[r2SCAN] GeIr₂O₆ (P3̄1m) (remark: the magnetic order is undecided): maximum on-site magnetic moment = 0.49 μ_B, Js = 0.21 T, abs(P(EF)) = 100 %, energy by which FM order is favored over the best competing order = 1 meV per magnetic atom
[r2SCAN] Ti₇MnC₈ (Fm3̄m): maximum on-site magnetic moment = 2.48 μ_B, Js = 0.20 T, abs(P(EF)) = 16 %, energy by which FM order is favored over the best competing order = 13 meV per magnetic atom
[r2SCAN] La3MnN5 (I4/mcm): maximum on-site magnetic moment = 0.83 μ_B, Js = 0.09 T, abs(P(EF)) = 100 %, energy by which FM order is favored over the best competing order = 25 meV per magnetic atom
[r2SCAN+rVV10] Fe₃Ir₃Ga₂B (Fmm2): maximum on-site magnetic moment = 2.73 μ_B, Js = 0.87 T, abs(P(EF)) = 47 %, energy by which FM order is favored over the best competing order = 16 meV per magnetic atom
[r2SCAN+U] PbCu2PtO4 (I4mm): maximum on-site magnetic moment = 0.59 μ_B, Js = 0.00 T, energy by which FM order is favored over the best competing order = -89 meV per magnetic atom
[r2SCAN+U] Mn₂Fe₂OsF₁₅ (C2/c): maximum on-site magnetic moment = 4.06 μ_B, Js = 0.00 T
[r2SCAN] Co₂Pd₃ZnAl₃ (I4mm) (remark: the magnetic order is undecided): maximum on-site magnetic moment = 1.92 μ_B, Js = 0.33 T, abs(P(EF)) = 40 %, energy by which FM order is favored over the best competing order = 1 meV per magnetic atom
[r2SCAN+rVV10] V3AlBi (R3m) (remark: the magnetic order is undecided): maximum on-site magnetic moment = 2.00 μ_B, Js = 0.05 T, abs(P(EF)) = 59 %
[r2SCAN+U+rVV10] Cr₂VI₆ (Pnnm): maximum on-site magnetic moment = 3.76 μ_B, Js = 0.44 T, energy by which FM order is favored over the best competing order = 7.6 meV per magnetic atom
[r2SCAN] Mn₃SiB (P6̄m2): maximum on-site magnetic moment = 2.74 μ_B, Js = 0.00 T, abs(P(EF)) = 0.00 %, energy by which FM order is favored over the best competing order = -170 meV per magnetic atom
[r2SCAN] Cu₂PdGeO₅ (P2/m) (remark: the magnetic order is undecided): maximum on-site magnetic moment = 0.58 μ_B, Js = 0.11 T, abs(P(EF)) = 4 %, energy by which FM order is favored over the best competing order = -11 meV per magnetic atom
[r2SCAN+U] Mn₇SiO₁₆ (Cmmm): maximum on-site magnetic moment = 2.52 μ_B, Js = 0.16 T, energy by which FM order is favored over the best competing order = -28 meV per magnetic atom
[r2SCAN+U] ZnNi₂GeO₅ (Cmcm): maximum on-site magnetic moment = 1.67 μ_B, Js = 0.13 T, energy by which FM order is favored over the best competing order = -59 meV per magnetic atom
[r2SCAN] Fe₂Ni₂Ir (C2/m): maximum on-site magnetic moment = 3.22 μ_B, Js = 1.64 T, abs(P(EF)) = 55 %
[r2SCAN+rVV10] CrRuTe3 (C2/m) (remark: the magnetic order is undecided): maximum on-site magnetic moment = 3.21 μ_B, Js = 0.32 T, abs(P(EF)) = 72 %, energy by which FM order is favored over the best competing order = 2 meV per magnetic atom
[r2SCAN+U] InGaV₂O₆ (C2/m): maximum on-site magnetic moment = 1.56 μ_B, Js = 0.00 T, energy by which FM order is favored over the best competing order = -27 meV per magnetic atom
[r2SCAN+U] Ni₃NbO₆ (Pna2₁) (remark: the magnetic order is undecided): maximum on-site magnetic moment = 1.67 μ_B, Js = 0.11 T, energy by which FM order is favored over the best competing order = -40 meV per magnetic atom
[r2SCAN] CrFeGe (P-3m1): maximum on-site magnetic moment = 3.22 μ_B, Js = 0.31 T, abs(P(EF)) = 6 %, energy by which FM order is favored over the best competing order = -178 meV per magnetic atom
[r2SCAN] Co₇Fe₂Si₃O₁₆ (R3m): maximum on-site magnetic moment = 3.75 μ_B, Js = 0.64 T, energy by which FM order is favored over the best competing order = -77 meV per magnetic atom
[r2SCAN+rVV10] Ni₃TiTe₅ (P1̄) (remark: the magnetic order is undecided): maximum on-site magnetic moment = 0.24 μ_B, Js = 0.02 T, abs(P(EF)) = 14 %, energy by which FM order is favored over the best competing order = -1 meV per magnetic atom
[r2SCAN+rVV10] AgCuSF₆ (P1): maximum on-site magnetic moment = 0.77 μ_B, Js = 0.02 T, abs(P(EF)) = 64 %, energy by which FM order is favored over the best competing order = -22 meV per magnetic atom
[r2SCAN+U] YCr₂Mo₅O₁₂ (R3) (remark: the magnetic order is undecided): maximum on-site magnetic moment = 2.43 μ_B, Js = 0.00 T, energy by which FM order is favored over the best competing order = -151 meV per magnetic atom
[r2SCAN+U] CoPtGa₂O₆ (P3̄1m) (remark: the magnetic order is undecided): maximum on-site magnetic moment = 2.65 μ_B, Js = 0.11 T, energy by which FM order is favored over the best competing order = 0.0 meV per magnetic atom
[r2SCAN+U] potassium ferrite (Cc): maximum on-site magnetic moment = 3.68 μ_B, Js = 0.00 T, energy by which FM order is favored over the best competing order = -313 meV per magnetic atom; vs experiment: KFeO2 (Pbca): ordered moment 3.91 μB (for Fe, neutron powder diffraction)